DFT-r2SCAN predicts that a Zr dopant on an Y site (Zr_Y) (site 2 of 2) in Y3SnTe2 (C2/m) (1 of 15 replaced) has a N(E) within ~0.4 eV of E_F of 0.370 states/eV per atom.
DFT-HSE06 gives WMn2Si (Fm-3m) (remark: doubtful: it includes the strain energy of another functional's geometry) a ΔH_f of 0.43 eV/atom.
DFT-r2SCAN gives V substituting for Mo (site 2 of 2) in beta-MgMoO4 (C2/m) (1 in 4) a calculated widest DOS gap near the Fermi level E_F of 3.195 eV and a calculated electronic gap between occupied and empty levels of 0.469 eV. As measured, undoped MgMoO4 (C2/m) has a band gap of 4.97 eV (single crystal, optical absorption edge).
DFT-r2SCAN gives Pb substituting for Al in CaPt2AlGe (P4/nmm) (25% Pb) a N(E) within ~0.4 eV of E_F of 0.501 states/eV per atom.